DFT results

Nd2NiO4 (I4/mmm), -2% (110) biaxial strain; PBEsol; a: 3.814 angstrom; lattice parameter c: 11.62 angstrom; density: 8.079 g/cm3; mean nearest-neighbor separation: 2.112 angstrom; minimum first-shell distance around Ni: 1.907 angstrom; maximum first-shell Ni–neighbour separation r_max: 1.907 angstrom [measured: unstrained Nd2NiO4 (K2MgF4 type, I4/mmm): a = 3.81, c = 12.31 Å]
TiO2 (P3221); PET-OMat-S+D3(BJ) (machine-learned potential); mean atomic volume: 17 A^3/atom [measured: TiO2 (P42/mnm): volume = 10.39 Å³/atom (300 K, diffraction)]
SiO2 (silicon dioxide) (P6222), +2.4% biaxial strain parallel to (0001), zero out-of-plane strain; PBE (remark: doubtful: the differences between the cells may be largely numerical noise or rounding); harmonic mean of the directional hole effective masses: 2.529 m_0
Sr2ZrTiO6 (I4/m); PBE; energy per atom referenced to the Pmm2 structure: -20.53 meV atom⁻¹
Y2VPO8 (I-4m2); B3LYP; calculated direct gap E_g,dir: 4.869 eV
Li5Zr2Co3O10 (P1); r2SCAN; maximum site-projected spin moment: 2.990 Bohr magnetons
In2Al3P4As (R3m); PBEsol; mean atomic volume: 23 A^3/atom
HfZr3Si4 (Pm); MACE-MPA-0 (machine-learned potential); bulk modulus K: 149 GPa
GeHf3O8 (C2), sheared by +3.38% between the [001] and [010] axes; PBEsol; conduction-band effective mass: 0.71 m_0
LiZnSb (lithium zinc antimonide) (P4/nmm), +0.5% (100) biaxial strain; MACE-MPA-0 (machine-learned potential); strain energy: 0.157 meV atom⁻¹; average in-plane stress (σ_xx + σ_yy)/2 (tensile > 0): 0.241 GPa
4H-carborundum (P63mc), +1.2% (0001) biaxial strain; r2SCAN; mean atomic volume: 11 A^3/atom [measured: unstrained SiC (R3m): volume = 10.36 Å³/atom (diffraction)]
TiCl2 (titanium(II) chloride) (P-3m1), at 1.5 GPa; PBE+D3(BJ); a: 3.215 angstrom; lattice parameter c: 6.104 angstrom; density: 3.608 g/cm3; mean nearest-neighbor separation: 2.451 angstrom; minimum first-shell distance around Cl: 2.451 angstrom; maximum first-shell Cl–neighbour separation r_max: 2.451 angstrom [measured: TiCl2 (P-3m1) at ambient pressure: a = 3.561, c = 5.875 Å, density = 3.13 g/cm³ (298 K)]
W4S5Se3 (Cm), -1% [001] uniaxial strain; GFN1-xTB (tight binding) (remark: doubtful); conduction-band effective mass: 0.78 m_0
AlN (aluminium nitride); HSE06@PBE; calculated direct gap E_g,dir: 5.619 eV [measured: band gap = 6.2 eV (2H, 300 K)]
NaLiP2Se4 (Cm), at the lattice parameters of NaLiAs2Se4; mBJ; calculated electronic band gap: 0.5 eV
GaAlPAs (R3m), +1% biaxial strain parallel to (11-20), zero out-of-plane strain; PBEsol (remark: without LO-TO splitting); maximum zone-center phonon frequency (no LO-TO splitting): 410 cm^-1